| crystal | space group | theory | V/N [Å³ per atom] | measured |
|---|---|---|---|---|
| α-NF3 | - | r²SCAN+rVV10 | 12.9 | - |
| Ga4ZnIr3 | P-4n2 | DFT (r2SCAN) | 15.0 | - |
| Rh3Pa3Sb4 | R3m | DFT (r2SCAN) | 26.8 | - |
| K4MgP14 | P-1 | LAK | 28.4 | - |
| NiPrLaN2 | Pnma | DFT (r2SCAN) | 16.8 | - |
| MgGeSe3 | Pm | DFT (r2SCAN) | 25.7 | - |
| Au4Ge3 | I41/amd | DFT (r2SCAN) | 20.3 | - |
| Re2MoTi | P4/mmm | DFT (r2SCAN) | 15.1 | - |
| TiGaBiCaO6 | Pc | r²SCANh | 11.3 | - |
| CoRuB2 | Pmn21 | DFT (r2SCAN) | 8.7 | - |
| Zn3In8Sn3N14 | P21 | r²SCAN+rVV10 | 14.5 | - |
| Ta5Sn2Ge | Cmcm | r²SCAN+rVV10 | 18.4 | - |
| InScS2 | P63/mmc | hybrid DFT (HSE06) | 22.6 | - |
| AlInMgS4 | Imma | DFT (r2SCAN) | 20.4 | - |
| Al2GaScLa4O12 | R-3 | DFT (r2SCAN) | 11.7 | - |
| Pd2NiCu3O6 | I4122 | DFT (r2SCAN) | 11.1 | - |
| AlIn2AsSe3 | P2221 | r²SCAN+rVV10 | 27.4 | - |
| β-MoGe2 | I4/mmm | DFT (r2SCAN) | 15.0 | MoGe2 (Pnma): volume = 15.65 Å³/atom (diffraction) |
| VO5As | P4/n | r²SCAN+U | 12.0 | VO5As (P21/c): volume = 11.92 Å³/atom (298 K, diffraction) |
| Th2BiTe3 | P-4m2 | r²SCAN+rVV10 | 31.0 | - |
| MoRe5B2 | Amm2 | DFT (r2SCAN) | 12.4 | - |
| MoCuBa2O6 | Cmc21 | r²SCAN+U | 13.6 | - |
| AlB2 | P6/mmm | DFT (PBEsol) | 8.5 | - |
| V2O3 | Ibca | r²SCAN+U | 10.4 | V2O3 (R-3c): volume = 9.88 Å³/atom (diffraction) |